DFT results

Sn2CAs4 (Aea2) / PBEsol / ΔEf 0.49 eV per atom
KGeO6I (P312), +2.4% [1-100] uniaxial strain, lateral dimensions fixed / OFR2 / energy relative to the unstrained structure 4.347 meV atom⁻¹ / uniaxial normal stress (compression negative) 4.388 GPa
YHfCu2 (P4/mmm) / SevenNet-0 (machine-learned potential) / ΔEf -0.19 eV per atom
Si4GeSn3 (Pmm2), +0.8% biaxial strain in the (010) plane / MACE-MPA-0 (machine-learned potential) / lowest ω_opt(Γ) (< 0 if imaginary) 63.76 cm^-1
AlB3Sb4 (R3m) / PBEsol / lowest ω_opt(Γ) (< 0 if imaginary) 44.05 cm^-1
CuCaF6 (R-3), (0001)-plane biaxial strain: -0.8% / WC (remark: doubtful: the average over energy may be far from the value at the Fermi level itself, and can even change the other way) / DOS within ~0.2 eV of EF 0.642 states/eV per atom
Mg3Zn2Te5 (I-4m2) / PET-OMAD-S+D3(BJ) (machine-learned potential) / mean atomic volume 29.9 Å^3/atom
CuNi (I41/amd) / BLYP / mean atomic volume 11.8 Å^3/atom
CaCdSn2P4 (I-4) / PBEsol / harmonic mean of the directional hole effective masses 0.272 m_e / G_Hill 15.50 GPa / VRH Young's modulus 42.58 GPa / C11 77.19 GPa / C12 50.23 GPa
Te2SeSO8 (Cm) / HSE06 / ΔEf -0.89 eV per atom
Al3TiRh4 (P4/mmm) / r2SCAN / ΔEf -1.12 eV per atom
MgSiO3 (C2/m) / SCAN+rVV10 (remark: doubtful: it includes the strain energy of another functional's geometry) / ΔEf -3.15 eV per atom [lab value: MgSiO3 (I): formation enthalpy -1548.9 kJ/mol, or -3.2107 eV/atom (298.15 K, HF solution calorimetry)]
VScO4 (Cmcm), keeping the AlVO4 lattice / HSE06 / calculated band-gap energy 4.31 eV [lab value: unstrained VScO4 (I41/amd): optical gap 3.49 eV (77 K, lowest band of the luminescence excitation spectrum)]
MnGa2Se4 (I-4), -1.2% biaxial strain in the (001) plane / r2SCAN / mean atomic volume 24.9 Å^3/atom [lab value: unstrained MnGa2Se4 (I-4): volume 24.76 Å³/atom (diffraction)]
GaZn2Cd (P4/mmm), keeping the AuZn2Ga lattice / r2SCAN (remark: doubtful) / mean carrier speed at the Fermi energy 13.99 10⁵ m/s
CsBeAs (C2/m) / PBEsol / mean atomic volume 27.9 Å^3/atom